At the DFT (PBEsol) level, La2Cu2GeSn (P-6m2) shows a C44 of 48.95 GPa, a Poisson's ratio (Voigt–Reuss–Hill average) of 0.262, a vL (polycrystal) of 4.359 km/s, a polycrystalline transverse sound velocity of 2.474 km/s and a Debye temperature from elastic constants of 289.3 K.
According to PET-MAD-S 1.6 (machine-learned potential), Zr6PdTe2 (P-62m) has a C44 of 57.42 GPa, a Poisson's ratio (Voigt–Reuss–Hill average) of 0.301, a vL (polycrystal) of 4.979 km/s, a polycrystalline transverse sound velocity of 2.655 km/s and a Debye temperature from elastic constants of 315.8 K.
At the PET-OMAD-S (machine-learned potential) level, Hf6SnC (R-3) shows a C44 of 62.49 GPa, a Poisson's ratio (Voigt–Reuss–Hill average) of 0.270, a vL (polycrystal) of 3.970 km/s, a polycrystalline transverse sound velocity of 2.230 km/s and a Debye temperature from elastic constants of 273.9 K.
At the MACE-MPA-0 (machine-learned potential) level, Sr3BiS4 (I4/mmm) shows a C44 of 16.77 GPa, a Poisson's ratio (Voigt–Reuss–Hill average) of 0.290, a vL (polycrystal) of 4.228 km/s, a polycrystalline transverse sound velocity of 2.298 km/s and a Debye temperature from elastic constants of 254.4 K.
At the EAM (force field) level, CoPdNi3 (R3m) shows a C44 of 52.22 GPa, a Poisson's ratio (Voigt–Reuss–Hill average) of 0.332, a vL (polycrystal) of 5.057 km/s, a polycrystalline transverse sound velocity of 2.535 km/s and a Debye temperature from elastic constants of 370.6 K.
According to PET-MAD-S 1.6 (machine-learned potential), tungsten phosphide (P-6m2) has a C44 of 158.6 GPa, a Poisson's ratio (Voigt–Reuss–Hill average) of 0.280, a vL (polycrystal) of 5.897 km/s, a polycrystalline transverse sound velocity of 3.259 km/s and a Debye temperature from elastic constants of 443.2 K. In the lab, WP (Pnma) shows a Debye temperature of 472 K (single crystal, calorimetric, low-temperature specific heat).
According to MEAM (force field), TiNi4 (I4/m) has a C44 of 84.35 GPa, a Poisson's ratio (Voigt–Reuss–Hill average) of 0.273, a vL (polycrystal) of 5.849 km/s, a polycrystalline transverse sound velocity of 3.269 km/s and a Debye temperature from elastic constants of 475.8 K.
At the SevenNet-0+D3(BJ) (machine-learned potential) level, tricalcium aluminate (I4/mmm) shows a C44 of 70.44 GPa and a Poisson's ratio (Voigt–Reuss–Hill average) of 0.277.
At the PET-OMat-S (machine-learned potential) level, Co2AgAl4 (R3m) shows a C44 of 45.27 GPa, a Poisson's ratio (Voigt–Reuss–Hill average) of 0.309, a vL (polycrystal) of 5.542 km/s, a polycrystalline transverse sound velocity of 2.915 km/s and a Debye temperature from elastic constants of 398.8 K.
According to PET-OMat-S (machine-learned potential), Hf2PtSi2 (P4/mbm) has a C44 of 104.0 GPa, a Poisson's ratio (Voigt–Reuss–Hill average) of 0.281, a vL (polycrystal) of 4.744 km/s, a polycrystalline transverse sound velocity of 2.618 km/s and a Debye temperature from elastic constants of 340.8 K.
At the HSE06 hybrid DFT level, Cs2MgBr4 (I4/mmm) shows a C44 of 4.22 GPa, a Poisson's ratio (Voigt–Reuss–Hill average) of 0.295, a vL (polycrystal) of 2.542 km/s, a polycrystalline transverse sound velocity of 1.371 km/s and a Debye temperature from elastic constants of 135.9 K.
According to PET-OMat-S (machine-learned potential), HgGeS (P3m1) has a C44 of 0.54 GPa and a Poisson's ratio (Voigt–Reuss–Hill average) of 0.291.
At the DFT (PBEsol) level, MgRhCuSn (F-43m) shows a C44 of 75.49 GPa and a Poisson's ratio (Voigt–Reuss–Hill average) of 0.375.
At the HSE06 hybrid DFT level, Ba2Ag6In (P-3m1) shows a C44 of 21.13 GPa, an ω_max(Γ) of the simulation cell of 117.4 cm^-1, a Poisson's ratio (Voigt–Reuss–Hill average) of 0.379, a vL (polycrystal) of 2.776 km/s, a polycrystalline transverse sound velocity of 1.226 km/s and a Debye temperature from elastic constants of 139.6 K.
At the MACE-MPA-0 (machine-learned potential) level, TaVFe (P4/nbm) shows a C44 of 42.58 GPa, an ω_max(Γ) of the simulation cell of 243.8 cm^-1, a Poisson's ratio (Voigt–Reuss–Hill average) of 0.345, a vL (polycrystal) of 4.630 km/s, a polycrystalline transverse sound velocity of 2.253 km/s and a Debye temperature from elastic constants of 311.7 K.
At the EAM (force field) level, TaCoNi2 (I-4m2) shows a C44 of 102.9 GPa, a Poisson's ratio (Voigt–Reuss–Hill average) of 0.335, a vL (polycrystal) of 5.105 km/s, a polycrystalline transverse sound velocity of 2.542 km/s and a Debye temperature from elastic constants of 370.7 K.